Calculated properties

When RbK4AuAs2 [R-3m] is calculated with r²SCAN, the atomic volume is 32.4 A^3/atom. When LaAuSe2 [C2/m] (-1% biaxial strain in the (001) plane) is calculated with GGA-PBEsol, the atomic volume is 28.4 A^3/atom. We ran LDA on Sc3SiO [P4/mbm] and found that its atomic volume is 15.2 A^3/atom. We ran HSE on CaLaPd2As2 [P-3m1] and found that its atomic volume is 21.8 A^3/atom. We ran HSE on ordered AgPbBr0.5Cl2.5 [Cm] and found that its atomic volume is 34.1 A^3/atom. We ran PET-MAD-S 1.6+D3(BJ) (machine-learned potential) on HfSn2O6 [P-31m] (-1.2% uniaxial strain parallel to [0001]) and found that its atomic volume is 12.0 A^3/atom. When In4PSb3 [P3m1] is calculated with r²SCAN+SOC, the atomic volume is 32.7 A^3/atom. When Mg3Hf4Zr2 [P-1] (under 3 GPa) is calculated with GGA-PBEsol, the atomic volume is 21.4 A^3/atom. We ran SevenNet-0 (machine-learned potential) on SnSi3CGe3 [P3m1] and found that its atomic volume is 20.4 A^3/atom. We ran optB86b-vdW on ZrAg3 [P63/mmc] and found that its atomic volume is 18.4 A^3/atom. We ran GGA-PBEsol on Ag2In [Cmcm] and found that its atomic volume is 18.3 A^3/atom. When LiIO3 (P63) is measured, the volume is 13.44 Å³/atom (diffraction). When hexagonal LiIO3 is calculated with GGA-PBEsol, the atomic volume is 12.9 A^3/atom. In experiments on CdTe (F-43m), the volume is 34.01 Å³/atom (diffraction). When CdTe is calculated with SCAN+rVV10, the atomic volume is 34.3 A^3/atom. When Cd2AsI [I-42d] is calculated with LDA, the atomic volume is 31.8 A^3/atom. When Pb2MgSnSe4 [P2/m] (+0.75% uniaxial strain parallel to [010]) is calculated with CHGNet 0.3.0 (machine-learned potential), the atomic volume is 27.1 A^3/atom. When LiCuHgPbTe4 [I-4] is calculated with HSE, the atomic volume is 32.3 A^3/atom. When RbScMnCl6 [P312] is calculated with r²SCAN, the atomic volume is 30.2 A^3/atom. We ran HSE on ordered PbCdS0.5Se1.5 [Pm] and found that its atomic volume is 25.4 A^3/atom. When TiAg2Al3 [Pm] is calculated with optPBE-vdW, the atomic volume is 16.9 A^3/atom. We ran mBEEF on Mg2Cd3ZnO6 [C2] and found that its atomic volume is 17.2 A^3/atom. When AgTe0.5S1.5 (Cc) is measured, the volume is 22.90 Å³/atom (diffraction). When ordered AgTe0.5S1.5 [Cc] is calculated with r²SCAN, the atomic volume is 23.7 A^3/atom. We ran r²SCAN on ZrAu2Ga [Fm-3m] and found that its atomic volume is 18.1 A^3/atom. We ran TM on KCu2BiCl6 [R-3] and found that its atomic volume is 27.7 A^3/atom. When unstrained Mg3BN3 (P63/mmc) is measured, the volume is 12.46 Å³/atom (diffraction). When Mg3BN3 [P4/mmm] (+2% uniaxial strain parallel to [001]) is calculated with r²SCAN, the atomic volume is 10.8 A^3/atom.